Computed values

Task: estimate the DD-r²SCANH result for Ba1 Pb2 Te3 (P-3m1) (biaxial ε_∥ = +1%, (0001) plane).
Answer: calculated direct gap E_g,dir 1.815 eV and median photon energy of the optical transitions 3.446 eV

Q: What does B3LYP give for Ag3PS4 (Pmn21)?
A: The calculated direct gap E_g,dir is 2.585 eV.
In the lab, Ag3PS4 (Pmn21) shows a band gap of 2.43 eV (powder, diffuse reflectance).

Task: estimate the HSE06+D3 result for H4 Si1 (C2/c) (external pressure of 2 GPa).
Answer: calculated direct gap E_g,dir 7.344 eV and median photon energy of the optical transitions 9.821 eV

Task: estimate the SCAN+rVV10 result for Ba1 F1 Mg1 P1 (P4/nmm).
Answer: calculated direct gap E_g,dir 2.104 eV

Task: estimate the DD-RSH-CAM result for BeO (P42/mnm) (+1% biaxial strain in the (100) plane).
Answer: calculated direct gap E_g,dir 11.29 eV and median photon energy of the optical transitions 18.59 eV
Experiment gives unstrained BeO (wurtzite, P63mc) a band gap of 10.6 eV.

Q: What does PBE0 give for Ag2 Se3 Sn1 (Cmc2_1) (biaxial ε_∥ = -1.5%, (001) plane)?
A: The calculated direct gap E_g,dir is 1.342 eV.

Q: What does WC give for O4 Ta1 Y1 (P-4m2) (external pressure of 10 GPa)?
A: The calculated direct gap E_g,dir is 2.847 eV.
When O4 Ta1 Y1 (C2/c) at ambient pressure is measured, the band gap is 5.0 eV (transmittance).

Q: What does HSE06@PBE give for a 2D sheet of Ag1 As2 Bi1 Se6?
A: The calculated direct gap E_g,dir is 1.581 eV.

Task: estimate the LDA result for In1 N6 Sc5 (P2/m).
Answer: calculated direct gap E_g,dir 0.445 eV

Task: estimate the HSE06 result for Ag1 H4 Li3 Se4 (P2).
Answer: calculated direct gap E_g,dir 3.268 eV

Task: estimate the HSEsol result for As4 Ca1 Mg5 (P-3m1) (biaxial ε_∥ = -1%, (0001) plane).
Answer: calculated direct gap E_g,dir 2.054 eV

Task: estimate the HSE06 result for As1 Ga4 P2 Sb1 (P3m1).
Answer: calculated direct gap E_g,dir 0.322 eV

Q: What does r2SCAN give for moganite (SiO2) (biaxial ε_∥ = -0.8%, (010) plane)?
A: The calculated direct gap E_g,dir is 6.807 eV.
Experiment gives unstrained SiO2 (P42/mnm) an optical gap of 8.75 eV (single crystal, 290 K, optical absorption threshold).

Q: What does DD-RSH-CAM+SOC give for Ga1 Li3 N2 (Ia-3) (biaxial ε_∥ = -3%, (110) plane)?
A: The calculated direct gap E_g,dir is 4.488 eV.
Experiment gives unstrained Ga1 Li3 N2 (Ia-3) an optical gap of 4.15 eV (optical absorbance).

Task: estimate the TASK result for C1 S2 (P4_2/mnm) (external pressure of 2 GPa).
Answer: calculated direct gap E_g,dir 3.327 eV

Task: estimate the HISS result for NaCaTlGe (F-43m) (on the lattice of NaCaTlSn) (remark: doubtful: the gap is so narrow that the bands may be crossed or inverted).
Answer: calculated direct gap E_g,dir 0.210 eV